Simulation summary

When TaSnPt2S8 in P2/m is calculated with rev-vdW-DF2, the energy of formation is -0.6 eV/atom.

When Cu5Co9 in P3m1 is calculated with r2SCAN (remark: doubtful: it includes the strain energy of another functional's geometry), the energy of formation is 0.1 eV/atom.

We ran PBE on Pd2Lu in I4/mmm and found that its energy of formation is -0.8 eV/atom.

When BiWO4 in I41/a is calculated with LAK (remark: doubtful: it includes the strain energy of another functional's geometry), the energy of formation is -1.9 eV/atom.

When V2Ir2O7 in Fd-3m is calculated with PBE+U, the energy of formation is -1.7 eV/atom.

We ran MACE-MPA-0 (machine-learned potential) on PbCoMn in F-43m and found that its energy of formation is 0.8 eV/atom.

We ran PET-MAD-S 1.6 (machine-learned potential) on C5Ge2Si5 in Pmm2 and found that its energy of formation is 0.4 eV/atom.

We ran LDA on AsPS3 in C2/m (remark: doubtful: it includes the strain energy of another functional's geometry) and found that its energy of formation is -0.2 eV/atom.

When Ni4GeSi3 in Pm is calculated with r²SCAN+rVV10 (remark: doubtful: it includes the strain energy of another functional's geometry), the energy of formation is -0.4 eV/atom.

When NbTaC2 in P-3m1 is calculated with RPBE (remark: doubtful: it includes the strain energy of another functional's geometry), the energy of formation is -0.6 eV/atom.

When ZrSiC2 in P63mc is calculated with PET-OMat-S+D3(BJ) (machine-learned potential), the energy of formation is 0.0 eV/atom.

Experiment gives SiC (P63mc) a formation enthalpy of -65.2 kJ/mol (6H, 298 K). We ran PBEsol on moissanite-6H (silicon carbide) (P63mc starting geometry (form 2)) (remark: doubtful: it includes the strain energy of another functional's geometry) and found that its energy of formation is -0.3 eV/atom.

We ran PBE on Zr2ScKO6 in Amm2 and found that its energy of formation is -3.1 eV/atom.

When Sn4S7Te in R3m is calculated with LDA, the energy of formation is -0.5 eV/atom.

We ran r2SCAN on PbMgS2 in R3m (remark: doubtful: it includes the strain energy of another functional's geometry) and found that its energy of formation is -1.0 eV/atom.

We ran PBE on RuCoPd2Si8 in P2/m (remark: doubtful: it includes the strain energy of another functional's geometry) and found that its energy of formation is -0.3 eV/atom.

When Ti2TaZrSi4 in Pmmm is calculated with r2SCAN, the energy of formation is -0.4 eV/atom.

We ran PBE+D3(BJ) on BiSbSeTe2 in C2/m (C2/m order with 56% unlike pairs) and found that its energy of formation is -0.2 eV/atom.

When TaC (Fm-3m) is measured, the formation enthalpy is -144.1 kJ/mol, or -0.7467 eV/atom (compiled thermochemical value). We ran PBE on WC-type tantalum monocarbide in P-6m2 (remark: doubtful: it includes the strain energy of another functional's geometry) and found that its energy of formation is -0.2 eV/atom.

When BeZnSeTe in Pmm2 is calculated with PBE+D3(BJ), the energy of formation is -0.3 eV/atom.

We ran r²SCAN+rVV10 on HS in P41212 and found that its energy of formation is -0.1 eV/atom.

When MoTi4W3Si8 in Pm is calculated with r2SCAN, the energy of formation is -0.4 eV/atom.

When MgTiSe3 in Cm is calculated with LDA, the energy of formation is -1.0 eV/atom.

When HZO (HfZrO4) in Pc is calculated with MACE-MPA-0 (machine-learned potential), the energy of formation is -3.6 eV/atom.

When RuZrSr2O6 in I4/m is calculated with LDA (remark: doubtful: it includes the strain energy of another functional's geometry), the energy of formation is -2.9 eV/atom.

We ran PW91 on TaFeLaKO6 in F-43m (remark: doubtful: it includes the strain energy of another functional's geometry) and found that its energy of formation is -2.5 eV/atom.

When CuAg3Co2 in P2/m is calculated with LDA, the energy of formation is 0.4 eV/atom.

When AlB5N6 in P-62m is calculated with LDA (remark: doubtful: it includes the strain energy of another functional's geometry), the energy of formation is -1.4 eV/atom.

We ran r2SCAN on AlInAsSb in P-4m2 and found that its energy of formation is -0.3 eV/atom.

We ran r²SCAN+rVV10 on Sn5Ge3O8 in Imm2 and found that its energy of formation is -1.3 eV/atom.

We ran PBEsol on TiGeO4 in Cmmm and found that its energy of formation is -2.4 eV/atom.

We ran SCAN on B3N2As in Imm2 (remark: doubtful: it includes the strain energy of another functional's geometry) and found that its energy of formation is -0.3 eV/atom.